First-principles data

PET-OMat-S (machine-learned potential) predicts that YRu4Al8 (space group I4/mmm) has a C44 of 60.85 GPa, a Poisson's ratio (Hill) of 0.284, a polycrystalline longitudinal elastic wave velocity vl of 6.308 km s⁻¹, a speed of sound (shear waves, polycrystal) of 3.466 km s⁻¹ and a Debye temperature ΘD from the average sound velocity of 456.6 K.
PET-OMat-S (machine-learned potential) predicts that TaWNi6 (space group P-6m2) has a C44 of 75.03 GPa.
SevenNet-0 (machine-learned potential) predicts that ordered Mg0.5Zn0.5SnO3 (space group R3) has a C44 of 38.59 GPa, a Poisson's ratio (Hill) of 0.340, a polycrystalline longitudinal elastic wave velocity vl of 5.961 km s⁻¹, a speed of sound (shear waves, polycrystal) of 2.933 km s⁻¹ and a Debye temperature ΘD from the average sound velocity of 430.4 K.
MACE-MPA-0 (machine-learned potential) predicts that TiWRu2 (space group P4/mmm) has a C44 of 122.9 GPa, a Poisson's ratio (Hill) of 0.309, a polycrystalline longitudinal elastic wave velocity vl of 5.973 km s⁻¹, a speed of sound (shear waves, polycrystal) of 3.141 km s⁻¹ and a Debye temperature ΘD from the average sound velocity of 428.7 K.
CHGNet 0.3.0 (machine-learned potential) gives ordered In0.5Ga0.5As (space group P3m1) a C44 of 2.81 GPa, a Poisson's ratio (Hill) of 0.472, a calculated Vickers hardness (empirical relation) of 0.372 GPa, a polycrystalline longitudinal elastic wave velocity vl of 2.971 km s⁻¹, a speed of sound (shear waves, polycrystal) of 0.687 km s⁻¹ and a Debye temperature ΘD from the average sound velocity of 78.27 K.
MACE-MPA-0 (machine-learned potential) predicts that LaScMn2O6 (space group P-3m1) has a C44 of 82.23 GPa.
MACE-MPA-0+D3(BJ) (machine-learned potential) gives ordered Sc0.4In0.2Al0.4N (space group I4/mmm) a C44 of 141.4 GPa, a Poisson's ratio (Hill) of 0.233, a polycrystalline longitudinal elastic wave velocity vl of 8.789 km s⁻¹, a speed of sound (shear waves, polycrystal) of 5.186 km s⁻¹ and a Debye temperature ΘD from the average sound velocity of 779.6 K.
PBE gives ordered In0.5Ga0.5P (space group P-4m2) (with the lattice vectors of InGaAs2) (remark: doubtful) a C44 of 37.75 GPa, a Poisson's ratio (Hill) of 0.115, a polycrystalline longitudinal elastic wave velocity vl of 4.388 km s⁻¹, a speed of sound (shear waves, polycrystal) of 2.894 km s⁻¹ and a Debye temperature ΘD from the average sound velocity of 315.8 K.
PBEsol gives half-Heusler TaFeSb a C44 of 80.89 GPa, a Poisson's ratio (Hill) of 0.287, a polycrystalline longitudinal elastic wave velocity vl of 5.243 km s⁻¹, a speed of sound (shear waves, polycrystal) of 2.865 km s⁻¹ and a Debye temperature ΘD from the average sound velocity of 369.8 K.
MACE-MPA-0 (machine-learned potential) gives MgCa2Zn2O5 (space group R3m) a C44 of 8.13 GPa.
MACE-MPA-0 (machine-learned potential) gives CdZn2O3 (space group P3m1) a C44 of 22.62 GPa, a Poisson's ratio (Hill) of 0.378, a polycrystalline longitudinal elastic wave velocity vl of 5.066 km s⁻¹, a speed of sound (shear waves, polycrystal) of 2.246 km s⁻¹ and a Debye temperature ΘD from the average sound velocity of 314.4 K.
PET-OMat-S (machine-learned potential) gives InCu2BiSb2 (space group R3m) a C44 of 10.57 GPa.
MACE-MPA-0 (machine-learned potential) predicts that SnPbGe2 (space group P-4m2) has a C44 of 19.22 GPa, a Poisson's ratio (Hill) of 0.321, a polycrystalline longitudinal elastic wave velocity vl of 2.950 km s⁻¹, a speed of sound (shear waves, polycrystal) of 1.514 km s⁻¹ and a Debye temperature ΘD from the average sound velocity of 161.9 K.
PET-OMAD-S (machine-learned potential) predicts that niobium carbide (space group P63/mmc) has a C44 of 138.4 GPa, a Poisson's ratio (Hill) of 0.265, a polycrystalline longitudinal elastic wave velocity vl of 7.960 km s⁻¹, a speed of sound (shear waves, polycrystal) of 4.500 km s⁻¹ and a Debye temperature ΘD from the average sound velocity of 661.8 K. In experiments on NbC (Fm-3m), the Poisson's ratio is 0.22 (experiment of Brown et al. 1966). In experiments on NbC (NaCl type, Fm-3m), the Debye temperature is 740 K (from elastic constants).
PET-MAD-S 1.6 (machine-learned potential) gives CuGaSeTe (space group P3m1) a C44 of 17.57 GPa, a Poisson's ratio (Hill) of 0.306, a polycrystalline longitudinal elastic wave velocity vl of 3.893 km s⁻¹, a speed of sound (shear waves, polycrystal) of 2.058 km s⁻¹ and a Debye temperature ΘD from the average sound velocity of 235.2 K.
SevenNet-l3i5 (machine-learned potential) gives CoNiCuAl (space group I-4m2) a C44 of 98.72 GPa, a Poisson's ratio (Hill) of 0.354, a polycrystalline longitudinal elastic wave velocity vl of 6.128 km s⁻¹, a speed of sound (shear waves, polycrystal) of 2.917 km s⁻¹ and a Debye temperature ΘD from the average sound velocity of 431.9 K.
MACE-MPA-0 (machine-learned potential) predicts that Re2MoO9 (space group P4/mmm) has a C44 of 59.33 GPa, a Poisson's ratio (Hill) of 0.272, a polycrystalline longitudinal elastic wave velocity vl of 7.620 km s⁻¹, a speed of sound (shear waves, polycrystal) of 4.263 km s⁻¹ and a Debye temperature ΘD from the average sound velocity of 588.4 K.
EAM (force field) gives FeCoNi2 (space group I-4m2) a C44 of 113.3 GPa, a Poisson's ratio (Hill) of 0.326, a polycrystalline longitudinal elastic wave velocity vl of 5.316 km s⁻¹, a speed of sound (shear waves, polycrystal) of 2.701 km s⁻¹ and a Debye temperature ΘD from the average sound velocity of 403.5 K.
LDA gives LaSe (space group Fm-3m) (on the lattice of LaS) a C44 of 9.75 GPa and a Poisson's ratio (Hill) of 0.359.
PBEsol gives face-centered cubic titanium a C44 of 59.83 GPa, a direction-averaged Drude plasma frequency of 6.038 eV, a direction-averaged ρλ of 5.258 10⁻¹⁶ Ω m², a Poisson's ratio (Hill) of 0.352, a polycrystalline longitudinal elastic wave velocity vl of 5.893 km s⁻¹ and a speed of sound (shear waves, polycrystal) of 2.819 km s⁻¹. In experiments on Ti (P63/mmc), the plasma energy is 2.52 eV (Drude fit by eye to infrared optical constants), the longitudinal speed of sound is 6100 m/s (typical value) and the transverse speed of sound is 3.125 km/s (polycrystal, 295 K). In experiments on Ti (α (hcp), P63/mmc), the Poisson's ratio is 0.33 (293 K).
PBE gives face-centered cubic palladium a C44 of 65.18 GPa, a Poisson's ratio (Hill) of 0.381, a polycrystalline longitudinal elastic wave velocity vl of 4.469 km s⁻¹, a speed of sound (shear waves, polycrystal) of 1.960 km s⁻¹ and a Debye temperature ΘD from the average sound velocity of 265.0 K. Measurements on it find a C44 of 71.73 GPa (single crystal, 300 K), a Poisson's ratio of 0.39 (296 K, annealed), a longitudinal speed of sound of 4.57 km/s (ultrasonic), a transverse speed of sound of 1.9 km/s (fcc) and a Debye temperature of 274 K (bulk value).
MACE-MPA-0 (machine-learned potential) predicts that PbTi2SnO6 (space group P4/mmm) has a C44 of 87.91 GPa, a Poisson's ratio (Hill) of 0.295, a polycrystalline longitudinal elastic wave velocity vl of 6.545 km s⁻¹, a speed of sound (shear waves, polycrystal) of 3.531 km s⁻¹ and a Debye temperature ΘD from the average sound velocity of 506.6 K.
PET-OMat-S (machine-learned potential) gives Li3Cu5 (space group P3m1) a C44 of 16.48 GPa.
PBEsol predicts that ordered In0.2Ga0.8As (space group I-4m2) has a C44 of 48.78 GPa, a Poisson's ratio (Hill) of 0.256, a calculated Vickers hardness (empirical relation) of 5.809 GPa, a polycrystalline longitudinal elastic wave velocity vl of 4.673 km s⁻¹, a speed of sound (shear waves, polycrystal) of 2.675 km s⁻¹ and a Debye temperature ΘD from the average sound velocity of 307.9 K.